Calculated properties

r²SCAN+DMFT at 600 K with a fixed double counting, paramagnetic gives VMo₂Si₂ (space group P4/mbm, #127) (double counting: fixed, bands: r2scan, kelvin: 600) a DMFT-calculated electronic gap of the paramagnet of 0.0 eV, a DMFT mass renormalization of 1.37, a DMFT electronic specific heat coefficient per formula unit of 13.5 mJ/(mol K²), a largest screened local moment along one axis from paramagnetic DMFT of 0.53 μB and a largest DMFT instantaneous local moment m_inst along the spin quantisation axis of 1.93 μB.

r²SCAN+U+rVV10 gives Mn₃Si₂O₉ (space group Cm, #8) (remark: the magnetic order is undecided) a maximum magnetic moment on an individual atom of 3.29 μB, a saturation magnetization of 0.22 T and an energy by which FM order is favored over the best competing order of -5 meV per magnetic atom.

r²SCAN+rVV10 gives YSbSe₄ (space group Pnma, #62) a magnetization M of 0.0 μ_B/atom.

DFT (r2SCAN) predicts that LiMn₂GaGe₂ (space group P4mm, #99) has a formation energy of -0.2 eV atom⁻¹.

r²SCAN+U gives CoFeO(PO4) (space group Pnma) a formation energy of -2.0 eV atom⁻¹.

r²SCAN+rVV10 gives TaCN₃ (space group R32, #155) a magnetization M of 0.0 μ_B/atom.

HSE06 fit to orders predicts that Ni₁₄O₁₃F₂ (space group R-3m, #166) (transition: Néel) has a Curie–Weiss temperature ΘCW from a spin-model fit to HSE06 energies of magnetic orders of -369 K.

DFT (r2SCAN) gives LiMn2In (space group F-43m) an average volume per atom of 16 Å^3/atom.

r²SCAN+U predicts that Mo₁₉O₄₈ (space group P1, #1) (remark: the magnetic order is undecided) has a magnetization M of 0.0 μ_B/atom.

r²SCAN+U gives CuFeHf₂O₆ (space group P-1, #2) a maximum magnetic moment on an individual atom of 3.96 μB, a saturation magnetization of 0.00 T and an energy by which FM order is favored over the best competing order of -25 meV per magnetic atom.

DFT (r2SCAN) gives Li₂NbF₆ (space group P-31m, #162) an average volume per atom of 11 Å^3/atom. In the lab, it shows a volume of 10.95 Å³/atom (diffraction).

hybrid DFT (HSE06) gives B8 FeO (space group P6₃/mmc, #194) a calculated band gap Eg of 1.1 eV.

r²SCAN+U gives SrCo₃O₆ (space group C2, #5) a maximum magnetic moment on an individual atom of 1.04 μB, a saturation magnetization of 0.00 T and an energy by which FM order is favored over the best competing order of -4.4 meV per magnetic atom.

PBEsol+DMFT at 600 K with a fixed double counting, paramagnetic gives MgMn7 (space group Im-3m) (double counting: fixed, bands: pbesol, kelvin: 600) a DMFT-calculated electronic gap of the paramagnet of 0.0 eV, a largest screened local moment along one axis from paramagnetic DMFT of 3.55 μB and a largest DMFT instantaneous local moment m_inst along the spin quantisation axis of 3.70 μB.

r²SCAN+U predicts that spinel MgMn₂O₄ (space group I4₁/amd, #141) has a G of 61 GPa and a Young's modulus (Y) of 162 GPa.

DFT (r2SCAN) predicts that NiPd₁₁Tl₄H₃ (space group Pmmm, #47) has a ρ_calc of 12.73 g/cm^3, a formation energy ΔEcp relative to the most competing phases of 42 meV/atom and a density of states at the Fermi energy of 0.22 per eV per atom.

r²SCAN+rVV10 predicts that BiAsS3 (space group Pnma) has a magnetization M of 0.0 μ_B/atom.

r²SCAN+rVV10 gives NiSnSb2S6 (space group P-31m) an average volume per atom of 22 Å^3/atom.

DFT (r2SCAN) gives SiBr (space group P-3m1, #164) a magnetization M of 0.0 μ_B/atom.

DFT (r2SCAN) gives ReCoCu₂AuGe (space group P31m, #157) a maximum magnetic moment on an individual atom of 0.89 μB, a saturation magnetization of 0.01 T, a modulus of the electron spin polarization P(EF) of 4 % and an energy by which FM order is favored over the best competing order of -17 meV per magnetic atom.

PET-OMat, harmonic, on a structure that the potential relaxed and DFT didn't gives VWSi₂ (space group Pm, #6) a lowest Γ-point optical phonon frequency from a machine-learned potential (negative if imaginary) of 82 cm⁻¹, a ML-potential frequency of the top Gamma-point phonon excluding the LO shift of 521 cm⁻¹, a lowest cell-doubling zone-boundary phonon frequency (MLIP, imaginary modes shown as negative) of 48 cm⁻¹, a frequency of the most unstable phonon mode with a machine-learned interatomic potential (negative, or 0 if all modes are stable) of 0 cm⁻¹, a highest phonon frequency from a machine-learned interatomic potential of 522 cm⁻¹ and an average vibrational frequency calculated with a machine-learned force field of 255 cm⁻¹.

DFT (r2SCAN) predicts that the (10-10) facet of Nb₃Mn₃ZnSi₂ (space group P-6, #174) has a surface energy of 2.3 J/m².

DFT (r2SCAN) gives CaMnGe (space group P4/nmm, #129) a B0 of 57 GPa.

DFT (r2SCAN) gives AuMoN (space group P-3m1, #164) a ρ_calc of 12.55 g/cm^3, a formation energy ΔEcp relative to the most competing phases of 383 meV/atom, a cohesive energy of 4.59 eV atom⁻¹ and a density of states at the Fermi energy of 0.67 per eV per atom.

DFT (r2SCAN) predicts that Mn₃Cu₃Ge₂ (space group P-6m2, #187) has an average volume per atom of 13 Å^3/atom.

r²SCAN+rVV10 predicts that V₃PdSb₃ (space group P-1, #2) has a magnetization M of 0.0 μ_B/atom.

r²SCAN+DMFT at 1500 K with a fixed double counting, paramagnetic predicts that Co₃Ni (space group P6₃/mmc, #194) (double counting: fixed, bands: r2scan, kelvin: 1500) has a DMFT-calculated electronic gap of the paramagnet of 0.0 eV, a largest screened local moment along one axis from paramagnetic DMFT of 0.95 μB and a largest DMFT instantaneous local moment m_inst along the spin quantisation axis of 1.59 μB.

hybrid DFT (HSE06) predicts that CaBe(CO₃)₂ (space group Pc, #7) has a calculated band gap Eg of 7.3 eV.

DFT (PBEsol) predicts that ScVGe (space group P-62m, #189) has a formation energy of -0.6 eV atom⁻¹.

DFT (r2SCAN) predicts that NaCaBi (space group P4/nmm, #129) has a magnetization M of 0.0 μ_B/atom.

r²SCAN+U predicts that Sc3WO6 (space group R32) has an average volume per atom of 12 Å^3/atom.

r²SCAN+rVV10 predicts that ZnTiSb₂O₆ (space group P2₁/c, #14) has a magnetization M of 0.0 μ_B/atom.